Computed values

In experiments on unstrained SiO2 (C2221), the volume is 15.08 Å³/atom (diffraction). We ran DFT-PBE on orthorhombic tridymite (silica) (No. 20) (+1.5% uniaxial strain along [010]) and found that its V/N is 16 Å3/atom.
We ran PET-OMat-S (machine-learned potential) on NbAlC₂ (No. 123) and found that its elastic stiffness constant C44 is 148.3 GPa, its Poisson's ratio (Voigt–Reuss–Hill average) is 0.220, its longitudinal wave velocity of the polycrystalline aggregate is 9.143 km s⁻¹, its shear sound speed (polycrystalline) is 5.478 km s⁻¹ and its Debye temperature from elastic wave velocities is 817.5 K.